Calculated properties

When Zn substituting for Pt (4-fold site) in Sr2IrPt3Al4 (space group C222) (1 in 9) is calculated with GGA-PBEsol, the density of electronic states g(E) within roughly 0.4 eV on either side of the Fermi level is 0.506 states/eV per atom.

We ran rev-vdW-DF2 on I(Te) (site 2 of 3) in monoclinic Sb₄Te₃ (space group C2/m) (site fraction 1/18) (remark: doubtful: it includes the strain energy of another functional's geometry) and found that its energy of substitution is -0.2 eV.

We ran HSE06 hybrid DFT on a neutral Sn-on-Ti antisite in ScTiSnN (space group P-3m1) (32-atom cell, from the pure elements) (remark: doubtful: it includes the strain energy of another functional's geometry) and found that its formation energy E_f is 4.9 eV.

We ran DFT-LDA on the (11-20) surface of rhombohedral SnC (tin monocarbide) (space group R-3m) (thickness t = 3.5 Å) and found that its density of electronic states g(E) within roughly 0.2 eV on either side of the Fermi level is 0.483 states/eV per atom.

We ran sX-LDA on a free-standing 2D crystal of trigonal Hf₃S₂SeTe₃ (space group P31m) (thickness 1 layer) and found that its calculated min. direct gap is 0.889 eV.

We ran r2SCAN+D3(BJ)-ATM on the (100) surface of tetragonal Sc₄Ga₂O (space group I4/mmm) (thickness t = 6.3 Å) and found that its workfunction is 3.0 eV.

When the (110) surface of tetragonal Ti₂Rh (space group I4/mmm) (thickness t = 10.7 Å) is calculated with HISS (remark: doubtful: it includes the strain energy of another functional's geometry), the surface energy σ is 2.5 J/m2.

We ran PET-MAD-S 1.6 (machine-learned potential) on trigonal YScAu₂Ge₂ (space group P3m1) and found that its formation energy per atom is -0.8 eV/atom.

We ran HSE06 hybrid DFT on the (001) surface of orthorhombic Pb₅Se₄Te (space group Immm) (thickness t = 10.9 Å) and found that its calculated E_gap is 0.5 eV.

We ran r2SCAN meta-GGA on neutral Oᵢ in orthorhombic SrCaHf₂O₆ (space group Imm2) (30-atom host supercell, chemical potentials taken from the elemental phases) and found that its formation energy E_f is 0.9 eV.

We ran GGA-PBEsol on the (010) surface of monoclinic ZnAl₃ (space group C2/m) (thickness t = 8.4 Å) and found that its workfunction is 3.9 eV.

Measurements on undoped Cu2ZnGeS4 (I-4) find a band gap of 2.25 eV (single crystal, spectroscopic ellipsometry at room temperature). We ran GGA-PBEsol on Pd substituting for Cu (site 1 of 2) in kesterite Cu2ZnGeS4 (space group I-4) (1 in 8) (remark: doubtful) and found that its calculated maximum bandgap in the neighbourhood of the Fermi energy is 0.395 eV.

When Si(Sn) in rhombohedral SnGe₁₁ (space group R3) (site fraction 1/4) is calculated with r2SCAN meta-GGA, the energy of substitution is -0.1 eV.

When the (11-20) surface of SrCu3 (space group R-3m) (8.3 Å film) is calculated with HSE06 hybrid DFT, the density of electronic states g(E) within roughly 0.2 eV on either side of the Fermi level is 0.343 states/eV per atom.

When neutral Va(Ir) in rhombohedral Y₂VIr₃ (space group R-3m) (calculated in a cell of 24 atoms) is calculated with HSE06 hybrid DFT, the density of electronic states g(E) within roughly 0.4 eV on either side of the Fermi level is 0.447 states/eV per atom.

We ran r2SCAN+D4 on neutral Vac(Li) in cubic Fr₂LiInCl₆ (space group Fm-3m) (40-atom host supercell, chemical potentials taken from the elemental phases) and found that its formation energy E_f is 4.8 eV.

When a thin film exposing the (110) face of MgPtIn (thickness ≈ 11 Å, Ga substituted for the outermost In) is calculated with HSE06 hybrid DFT, the workfunction is 3.8 eV.

We ran r2SCAN meta-GGA on tetragonal Sc₅ZrIn₄ (space group P4/mmm) and found that its cell length a is 3.346 Å, its c-axis length is 20.23 Å, its calculated density is 5.686 g/cm³, its average nearest-neighbour interatomic distance is 3.103 Å and its minimum interatomic distance is 3.090 Å.

We ran MS-B86bl on Hf6CN (space group P-31c) and found that its density of electronic states g(E) within roughly 0.4 eV on either side of the Fermi level is 0.729 states/eV per atom.

We ran GGA-PBEsol on LiY (space group Cmmm) and found that its density of electronic states g(E) within roughly 0.4 eV on either side of the Fermi level is 1.238 states/eV per atom.

We ran HSE06 hybrid DFT on trigonal Hg₈N₄ICl₃ (space group P-3m1) and found that its volume per atom is 27 Å3/atom.

Measurements on Ag5SbS4 (Cmc21) find a band gap of 1.62 eV (stephanite, powder, diffuse reflectance spectroscopy). We ran DSH on orthorhombic Ag₅SbS₄ (space group Cmc2₁) and found that its calculated maximum bandgap in the neighbourhood of the Fermi energy is 1.816 eV and its calculated HOMO-LUMO gap is 1.816 eV.

When Rb(Ba) in hexagonal BaAuGe (space group P6₃/mmc) (25% Rb doping) is calculated with r2SCAN meta-GGA, the density of electronic states g(E) within roughly 0.4 eV on either side of the Fermi level is 0.696 states/eV per atom.

When the (100) surface of ZrTiPd (space group P4/nmm) (7.9 Å film) is calculated with r2SCAN meta-GGA, the surface energy σ is 2.1 J/m2.